HSE06 with spin-orbit coupling gives CdZnSi2As4 (space group I-4) a ΔEg (smallest vertical gap minus band gap, HSE06 with SOC) of 0.00 eV and a spin–orbit lowering of the HSE06 gap Eg of 0.07 eV.

r²SCAN+rVV10 gives half-Heusler ScPtSb a shear modulus of 62 GPa and a Young's modulus of 159 GPa.

HSE06 gives YMgAgPo3 (space group R3m) a theoretical direct band gap of 1.46 eV.

r2SCAN predicts that Ba5Bi6O18 (space group C2/m) has a reflectance difference between polarizations at 633 nm of 1 points, an imaginary part of the interband dielectric function averaged over 800–2500 nm of 3.9, a mean absorption cross section per unit volume of a small sphere in water at wavelengths from 700 to 1350 nm of 37.2 μm² per μm³ and a mean absorption cross section per unit volume of a small sphere in water at wavelengths from 400 to 700 nm of 8.7 μm² per μm³.

HSE06 predicts that InGa6N7 (space group I-4m2) has a magnetic moment of 0.0 μ_B/atom.

r²SCAN's bands fitted to HSE06's (with spin-orbit coupling) predicts that CaPbSe2 (space group P4/mmm) has a HSE06 band gap of the underlying bands, including spin–orbit coupling of 0.27 eV.

r2SCAN predicts that ZrGe2O6 (space group P42/mnm) has a shear modulus of 121 GPa and a Young's modulus of 310 GPa.

r2SCAN gives SrZn2O3 (space group Imm2) a magnetic moment of 0.0 μ_B/atom.

r²SCAN+rVV10 predicts that a (10-1)-oriented surface of Gd2MnIrB4 (space group P21/m) has a work function φ of 2.8 eV.

r2SCAN predicts that ZrSiS (space group P4/nmm) has a phonon-limited resistivity at 300 K along the most conductive direction (r2SCAN) of 13.64 μΩ-cm, a resistivity anisotropy ρ_max/ρ_min (r2SCAN) of 7.48, a ρph(77 K) from Ziman's formula with r2SCAN of 1.41 μΩ-cm, a temperature coefficient of resistivity (TCR) due to electron-phonon scattering at 300 K, calculated with r2SCAN of 0.418 % per K, a r2SCAN Drude scattering time τ at 300 K of 40.0 fs and a plasma energy ħω_p (r2SCAN) of 2.52 eV. Experiment gives it a plasma energy of 3.17 eV (in the basal plane, 295 K, polarised reflectivity).

r2SCAN predicts that Mg5Al6O14 (space group P-1) has a high-frequency dielectric constant ε∞ (r2SCAN) of 2.92.

anisotropic Eliashberg theory in r²SCAN predicts that Ti3P2Se (space group P63/mmc) has a r2SCAN superconducting critical temperature from the anisotropic Eliashberg equations of 0.0 K.

Boltzmann equation in r²SCAN+U, with Hg's mass set to 65 gives Hg4Fe2In3Cr3O16 (space group R-3m) (temperature: 300, mass of: Hg, mass: 65.0) an average phonon linewidth-to-frequency ratio at 300 K from the r2SCAN+U Boltzmann transport equation with the mass of one element modified of 2.09 %, an interband tunnelling share of the lattice thermal conductivity at 300 K (Boltzmann equation, r²SCAN+U, modified mass for one element) of 12.35 %, a four-phonon scattering fraction for heat-carrying phonons at 300 K (BTE, r2SCAN+U, one element's mass changed) of 10.9 % and a Λ50 at 300 K (phonon BTE, r2SCAN+U, mass of one element changed) of 30.2 nm.

HSE06 gives Tl2SrTe2 (space group R-3m) (carriers: both) a HSE06 minimum same-k energy spacing from the lowest conduction band to the next near the conduction band minimum (up to 5 eV) of 0.46 eV, a HSE06 hole effective mass along the lightest direction of 0.25 m₀, a largest principal hole effective mass (HSE06) of 0.39 m₀, an assured hole density-of-states effective mass (HSE06) of 0.27 m₀, a HSE06 hole complexity factor of 0.9 and an assured Nv*K* for holes (HSE06) of 0.9.

Boltzmann equation in PET-MAD, on a structure that the potential relaxed and DFT didn't predicts that Zr4Ni5Sn4 (space group P63mc) (temperature: 300) has a mean phonon thermal conductivity κph at 300 K from the Peierls-Boltzmann equation with a learned interatomic potential of 1.54 W/m·K, a lattice thermal conductivity (LTC) along the highest-LTC direction, MLFF-based BTE, 300 K of 1.61 W/m·K, a lattice contribution to the thermal conductivity at 300 K, minimized over direction (Boltzmann equation, ML interatomic potential) of 1.50 W/m·K, a max/min LTC anisotropy at 300 K (MLIP-BTE) of 1.07, a Tr(κL)/3 of the isotope-pure crystal at 300 K from the phonon Boltzmann equation with an ML interatomic potential of 1.56 W/m·K and a MLIP-BTE average phonon linewidth normalized by frequency at 300 K of 2.56 %.

TASK predicts that Se6S2 (space group Fddd) has a theoretical TASK band gap indirectness (E_dir − Eg) of 0.07 eV.

r2SCAN predicts that a (0001)-oriented surface of Sc2SiBSe (space group P-6m2) has an E_surf of 1.2 J/m^2.

PBEsol+U gives K2NiF4-type Sr2MnO4 an electronic contribution to the dielectric constant of 6.27, a lowest optical phonon frequency ω_opt(Γ) of 129 cm-1, a highest Γ-point phonon frequency including LO–TO splitting of 719 cm-1, a wavenumber of the lowest infrared-active vibration of 178 cm-1 and a zero-frequency birefringence of 1.22.

r2SCAN gives LiCrSb4O8 (space group P-4b2) (remark: the magnetic order is undecided) a maximum magnetic moment on an individual atom of 2.40 μ_B, a net magnetization of 0.17 T and an energy advantage of parallel spin alignment over the best alternative arrangement of -1 meV per magnetic atom.

DD-RSH-CAM with spin-orbit coupling predicts that Ge3SiS8 (space group C2) has a theoretical energy band gap of 3.4 eV.

DD-r²SCANH with spin-orbit coupling predicts that LaFe3IrSb12 (space group R-3) has a theoretical energy band gap of 0.8 eV.

r2SCAN gives Sc3C4 (space group I4/m) a mass density of 3.58 g/cm³, a cohesive energy of the solid of 6.59 eV/atom and an electronic DOS g(EF) of 0.296 per eV per atom.

AMSET without the carriers' screening of phonons (r²SCAN's bands fitted to HSE06's, with spin-orbit coupling) gives LaCuZnP2 (space group P3m1) (temperature: 900, bands: hse06, carriers: electrons, doping: 19) a S (AMSET, ne = 10¹⁹ cm⁻³, T = 900 K) of -294 uV/K, a peak n-type thermoelectric power factor S²σ at 900 K from AMSET of 36.8 μW/(cm K²), a peak n-type thermoelectric power factor S²σ at 900 K along the most favorable axis, from AMSET of 45.8 μW/(cm K²), an n-type power factor anisotropy at 900 K (AMSET, best-axis peak over worst-axis value at the same doping) of 3.4 and a ZT at optimal n-type doping (T = 900 K, assumed κL) of 1.38.

r²SCAN+rVV10 gives Cd2ZnBeS4 (space group I-4) a shear modulus of 29 GPa and a Young's modulus of 77 GPa.

Meep, on r²SCAN+rVV10 gives Ag2NbMo2Te6 (space group C2/m) (gap: HSE06, wavelength: 340, period: 92, width: 28, height: 140) a WGP extinction ratio at 340 nm of 41.1 dB and a wire-grid transmission for the passed polarisation at 340 nm of 61 %.

r2SCAN gives wurtzite GaSb (space group P63mc) a volume per atom of 29 A^3/atom.

r2SCAN predicts that Cu4CdZnO8 (space group F-43m) has a shear modulus of 51 GPa and a Young's modulus of 140 GPa.

r2SCAN gives Cs2Co2PtTe6 (space group P21/c) a shear modulus of 15 GPa and a Young's modulus of 40 GPa.

Boltzmann equation in PET-MAD, on a structure that the potential relaxed and DFT didn't gives Th4N4S3 (space group Amm2) (temperature: 300) a mean phonon thermal conductivity κph at 300 K from the Peierls-Boltzmann equation with a learned interatomic potential of 7.21 W/m·K, a lattice thermal conductivity (LTC) along the highest-LTC direction, MLFF-based BTE, 300 K of 10.44 W/m·K, a lattice contribution to the thermal conductivity at 300 K, minimized over direction (Boltzmann equation, ML interatomic potential) of 3.00 W/m·K, a max/min LTC anisotropy at 300 K (MLIP-BTE) of 3.49, a Tr(κL)/3 of the isotope-pure crystal at 300 K from the phonon Boltzmann equation with an ML interatomic potential of 7.23 W/m·K and a MLIP-BTE average phonon linewidth normalized by frequency at 300 K of 1.21 %.

r2SCAN predicts that a (0001)-oriented surface of BaLa4Si3O13 (space group P63) has an E_surf of 0.9 J/m^2.

r2SCAN gives the (100) surface of Zr2Se2S (space group Fddd) a work function φ of 4.0 eV.

r2SCAN predicts that a (210)-oriented surface of ordered Hg0.5Zn0.5Se (space group Pna21) has an E_surf of 0.2 J/m^2.